Calculated properties

Formula  Space group  Case  Theory  Remark  Result  measured
GeSb2Te4  R3m  substitutional Mn impurity at the Sb site (MnSb) (site 2 of 2), on 1 of 8 sublattice sites  sX-LDA  doubtful: the moment doesn't fit the electron count, so bands are partly filled on this k-mesh  computed widest gap near the Fermi level 0.399 eV; computed gap between filled and empty levels 0.000 eV; net spin moment of the cell 4.5 μB; largest spin moment on one atom 4.688 μB  -
NaNiAsO4  P-1  neutral O vacancy (3-fold site), 42-atom cell  DFT-PBEsol  -  computed widest gap near the Fermi level 0.541 eV; computed gap between filled and empty levels 0.541 eV  -
I2Pb  -  substitutional Ag impurity at the Pb site (AgPb) in a sheet, on 1 of 12 sublattice sites  DFT-PBEsol  doubtful: differences from other cells or methods may come from unequal k-meshes, smearings or other settings  computed widest gap near the Fermi level 2.296 eV; computed gap between filled and empty levels 0.000 eV  -
C4N3Na  P-1  -  evGW0@r2SCAN  -  computed widest gap near the Fermi level 7.255 eV; computed gap between filled and empty levels 7.255 eV  -
GaAlNP  Pmn21  -  DFT-HSE06  -  computed widest gap near the Fermi level 0.563 eV; computed gap between filled and empty levels 0.563 eV  -
BH3Na  P-1  -  HSE12s  -  computed widest gap near the Fermi level 5.881 eV; computed gap between filled and empty levels 5.881 eV  -
wurtzite BP  P6_3mc  substitutional Sn impurity at the P site (SnP), on 1 of 18 sublattice sites  WC  -  computed widest gap near the Fermi level 0.607 eV; computed gap between filled and empty levels 0.000 eV  undoped BP (adamantine, F-43m): band gap 2.0 eV (300 K)
Cd2O3Zn  Imm2  -  DFT-r2SCAN  -  computed widest gap near the Fermi level 0.227 eV; computed gap between filled and empty levels 0.227 eV  -
Br6InTl2Y  R3  -  DSH  -  computed widest gap near the Fermi level 4.627 eV; computed gap between filled and empty levels 4.627 eV  -
Ag8SeTe3  P1  substitutional P impurity at the Te site (PTe) (site 1 of 3), on 1 of 6 sublattice sites  DFT-HSE06  -  computed widest gap near the Fermi level 0.502 eV; computed gap between filled and empty levels 0.000 eV  -
Hf3S6Se4Zr2  P3m1  -  r2SCAN0  -  computed widest gap near the Fermi level 1.818 eV; computed gap between filled and empty levels 1.818 eV  -
delafossite AgAlO2  R-3m  Cr substituting for Al, 1 in 16  DD-r2SCANH  -  computed widest gap near the Fermi level 3.200 eV; computed gap between filled and empty levels 3.200 eV; net spin moment of the cell 3 μB; largest spin moment on one atom 2.901 μB  undoped AgAlO2 (R-3m): optical gap 3.6 eV (powder, diffuse reflectance)
ST12 Ge  -  substitutional Sn (SnGe) (site 1 of 2), on 1 of 48 sublattice sites  DFT-PBEsol  -  computed widest gap near the Fermi level 0.570 eV; computed gap between filled and empty levels 0.570 eV  -
AlMnSi  I4mm  substitutional Bi impurity at the Si site (BiSi), on 1 of 16 sublattice sites  N12-SX  -  computed widest gap near the Fermi level 1.800 eV; computed gap between filled and empty levels 0.000 eV  -
AlAs4Ga6Sb3  P1  -  DFT-HSE06  -  computed widest gap near the Fermi level 1.041 eV; computed gap between filled and empty levels 1.041 eV  -
O6RuScSr2  C2/m  -  r2SCAN+D3(BJ)  not the ground state  computed widest gap near the Fermi level 0.667 eV; computed gap between filled and empty levels 0.667 eV  -